{"compound": "cobalt nickel silicide Co₃NiSi₈", "space_group": "Pm3̄m, No. 221", "system": "+1.5% biaxial strain in the (110) plane", "method": "r²SCAN+rVV10", "theoretical band gap E_g [eV]": 0.00}
{"compound": "Hg₂S₃Te₂Zn₃", "space_group": "Cm, No. 8", "method": "hybrid DFT (HSE06)", "theoretical band gap E_g [eV]": 0.86}
{"compound": "HfZrN2O", "space_group": "I4mm", "method": "DD-r²SCANH", "theoretical band gap E_g [eV]": 3.39}
{"compound": "Zr₃Sn intermetallic", "space_group": "Pmmn, No. 59", "method": "DFT-PBEsol", "theoretical band gap E_g [eV]": 0.00, "measured": "Zr3Sn (A15, Pm-3n): band gap 0 eV (a metal, no gap)"}
{"compound": "Ag₃Se₂TaTe₂", "space_group": "Cmm2, No. 35", "method": "rMS-RPBEl", "theoretical band gap E_g [eV]": 1.41}
{"compound": "WAu₅ intermetallic", "space_group": "R32, No. 155", "method": "TASK", "theoretical band gap E_g [eV]": 0.00}
{"compound": "Ba2SrCaAu", "space_group": "P4/mmm", "method": "hybrid DFT (HSE06)", "theoretical band gap E_g [eV]": 0.00}
{"compound": "titanium palladium oxide TiPd₂O₆", "space_group": "P3̄1m, No. 162", "method": "r²SCAN+rVV10", "theoretical band gap E_g [eV]": 1.02}
{"compound": "indium aluminum arsenide In₃Al₂As₅", "space_group": "Imm2, No. 44", "method": "sX-LDA", "theoretical band gap E_g [eV]": 0.87}
{"compound": "Ge₂SSe₂Te", "space_group": "P3m1, No. 156", "system": "on the lattice of Zr2SSe2Te", "method": "BEEF-vdW", "theoretical band gap E_g [eV]": 0.00}
{"compound": "EuNiZnAl₂ intermetallic", "space_group": "Fmm2, No. 42", "method": "vdW-DF2", "theoretical band gap E_g [eV]": 0.00}
{"compound": "Ga₃S₂SeTe₃Tl₃", "space_group": "P1, No. 1", "system": "at 1 GPa", "method": "HSE06+D3(BJ)", "theoretical band gap E_g [eV]": 0.80}
{"compound": "SrCa₂Cu intermetallic", "space_group": "P4mm, No. 99", "system": "on the lattice of SrCa2Au", "method": "hybrid DFT (HSE06)", "theoretical band gap E_g [eV]": 0.00}
{"compound": "AlAs₄Ga₅P₂", "space_group": "R3, No. 146", "system": "+2.4% uniaxial strain along [1-100]", "method": "hybrid DFT (HSE06)", "theoretical band gap E_g [eV]": 1.41}
{"compound": "Pt₄Rh₆LiAu intermetallic", "space_group": "I4/mmm, No. 139", "method": "AM05", "theoretical band gap E_g [eV]": 0.00}
{"compound": "AgPt", "space_group": "P4/mmm", "system": "1 + 1 superlattice", "method": "HSEsol+SOC", "theoretical band gap E_g [eV]": 0.00}
{"compound": "scandium aluminum silver selenide ScAl₄AgSe₈", "space_group": "R3m, No. 160", "method": "hybrid DFT (HSE06)", "theoretical band gap E_g [eV]": 1.21}
{"compound": "BaNbNO2", "space_group": "P4mm", "method": "DD-RSH-CAM", "theoretical band gap E_g [eV]": 3.46, "measured": "BaNbNO2 (alloy, Pm-3m): band gap 1.8 eV (optical absorption edge)"}
{"compound": "scandium zinc rhodium oxide ScZnRhO₄", "space_group": "Imma, No. 74", "system": "+1.5% biaxial strain in the (100) plane", "method": "r²SCAN+D3(BJ)", "theoretical band gap E_g [eV]": 1.09}
{"compound": "TaTiN2", "space_group": "Pmma", "method": "HSE12+SOC", "theoretical band gap E_g [eV]": 0.00}
{"compound": "yttrium indium sulfide YInS₃", "space_group": "Pnma, No. 62", "method": "DFT (r2SCAN)", "theoretical band gap E_g [eV]": 2.13}
{"compound": "CdHgZn2S4", "space_group": "Cm", "system": "-0.75% uniaxial strain along [010]", "method": "GW (G0W0@HSE06)", "theoretical band gap E_g [eV]": 2.32}
{"compound": "ScAuZnAl", "space_group": "F-43m", "method": "TM", "theoretical band gap E_g [eV]": 0.00}
{"compound": "rubidium silver gold sulfide Rb₂AgAuS₂", "space_group": "P6̄m2, No. 187", "method": "mBEEF", "theoretical band gap E_g [eV]": 0.00}